compound & space group & case & expt. & theory & remark & result \\
\hline
VAg3 & Pm-3m & - & - & PET-OMat-S (machine-learned potential) & - & formation energy from the elements 0.3 eV atom⁻¹ \\
tetragonal Cd$_{5}$SeTe$_{4}$ & #119 & - & - & CAM-B3LYP & - & V/N 34 Å³/atom \\
orthorhombic AlGaPAs & #25 & - & - & HSE06 & - & theoretical smallest valence-to-conduction band gap at the same k-point 2.158 eV \\
YFeB & P4/nmm & +2% biaxial strain in the (001) plane & - & PBEsol & doubtful & shortest Y–X distance (X in the first shell) 2.826 Å; largest Y–ligand distance in the first coordination shell 2.848 Å \\
α-manganese sulfate & - & - & - & PET-OMat-S (machine-learned potential) & - & lowest ω$_{opt}$(Γ) (< 0 if imaginary) 96.09 cm-1 \\
NaMnAsO4 & I-4 & spins parallel & - & r2SCAN & - & maximum local spin moment 4.453 μ_B \\
rhombohedral Al$_{4}$CuPt$_{2}$ & #166 & - & - & LDA & doubtful: it includes the strain energy of another functional's geometry & formation energy from the elements -0.8 eV atom⁻¹ \\
rhombohedral MoNb$_{4}$ & #166 & - & - & LAK & - & mean density of states in a window of roughly ±0.2 eV centred on E$_{F}$ 1.010 states/eV per atom \\
α-sodium carbonate & - & -1.5% biaxial strain parallel to (0001) & unstrained Na2CO3 (C2/m): volume 11.52 Å³/atom (diffraction) & LDA & - & V/N 11 Å³/atom \\
ScIn3AlN5 & R3m & - & - & HISS & - & electron band mass 0.24 m_e \\
tetragonal CrLiKO$_{4}$ & #82 & - & - & PET-MAD-S 1.6 (machine-learned potential) & - & C$_{11}$ 47.60 GPa; C$_{12}$ 24.08 GPa; C$_{13}$ 26.12 GPa; C$_{33}$ 35.74 GPa; C$_{44}$ -48.82 GPa \\
hexagonal Co$_{7}$Fe & #187 & - & - & r2SCAN & - & theoretical bandgap energy 0.0 eV \\
monoclinic FeSi (iron monosilicide) & #14 & uniaxial strain ∥ [100]: -0.8% & - & r2SCAN & - & V/N 11 Å³/atom \\
monoclinic Ni$_{2}$CrMn$_{5}$Mo$_{4}$ & #12 & - & - & SOGGA & - & V/N 12 Å³/atom \\
hexagonal K3Bi & P63/mmc & at 2 GPa & - & r2SCAN & without LO-TO splitting & highest-frequency Γ mode without LO–TO splitting 151 cm-1 \\
tetragonal Sc$_{4}$CSb$_{2}$ & #139 & - & - & WC & - & formation energy from the elements -1.0 eV atom⁻¹ \\
tetragonal Zn$_{2}$Ni$_{4}$TiGe & #123 & P4/mmm site ordering, fraction of unlike pairs = 33% & - & r2SCAN & - & V/N 12 Å³/atom \\
CsHg2TlTe4 & I222 & - & - & r2SCAN & - & electron band mass 0.34 m_e \\
rhombohedral SnS$_{2}$ (tin disulfide) & #166 & at p = 3 GPa & - & r2SCAN+D3(BJ) & - & V/N 21 Å³/atom \\
monoclinic Cu$_{4}$Si$_{2}$TeSe$_{5}$ & #8 & - & - & PBEsol & - & incompressibility 72 GPa \\
tetragonal MgPd$_{3}$ & #139 & - & - & SCAN & - & ⟨v$_{F}$⟩ 2.930 10⁵ m/s \\
rhombohedral WIn$_{3}$Sc$_{3}$O$_{12}$ & #146 & - & - & r2SCAN & - & directionally averaged hole effective mass (harmonic mean) 1.909 m_e \\
monoclinic C$_{7}$H$_{4}$BrNSe & #4 & - & - & HSE06+D3 & - & electron band mass 2.18 m_e \\
tetragonal TiHfSr$_{2}$O$_{6}$ & #87 & - & - & PBEsol & doubtful & electron band mass 0.76 m_e \\
orthorhombic NaHS (sodium hydrosulfide) & #67 & - & - & rSCAN & - & directionally averaged hole effective mass (harmonic mean) 1.361 m_e \\
SiN2 & Pa-3 & -2.4% biaxial strain in the (001) plane & - & LDA & doubtful & electron band mass 0.58 m_e \\
monoclinic S (sulfur) & #15 & at p = 4 GPa & - & HSE06+D3 & - & theoretical smallest valence-to-conduction band gap at the same k-point 3.119 eV; directionally averaged hole effective mass (harmonic mean) 1.363 m_e \\
orthorhombic Hf$_{2}$PbSrO$_{6}$ & #44 & - & - & HSE06 & - & formation energy from the elements -3.1 eV atom⁻¹ \\
tetragonal GaNiPd$_{2}$ & #123 & - & - & PBEsol & - & mean density of states in a window of roughly ±0.2 eV centred on E$_{F}$ 0.893 states/eV per atom; ⟨v$_{F}$⟩ 2.690 10⁵ m/s; spin polarisation in the vicinity of the Fermi level -32.29 %; Hill shear modulus 59.72 GPa; aggregate Young's modulus Y (VRH) 162.1 GPa; C$_{11}$ 251.1 GPa \\
ZrSnSe4 & P2/m & on the lattice of ZrTiSe4 & - & optPBE-vdW & - & mean density of states in a window of roughly ±0.2 eV centred on E$_{F}$ 0.232 states/eV per atom \\
orthorhombic Al$_{6}$TiNi$_{3}$Pt$_{2}$ & #38 & uniaxial strain ∥ [100]: +0.75% & - & LDA & doubtful: the average over energy may be far from the value at the Fermi level itself, and can even change the other way & mean density of states in a window of roughly ±0.4 eV centred on E$_{F}$ 0.475 states/eV per atom \\
tetragonal LiBaSeF & #129 & - & - & PET-MAD-S 1.6 (machine-learned potential) & without LO-TO splitting & highest-frequency Γ mode without LO–TO splitting 396 cm-1 \\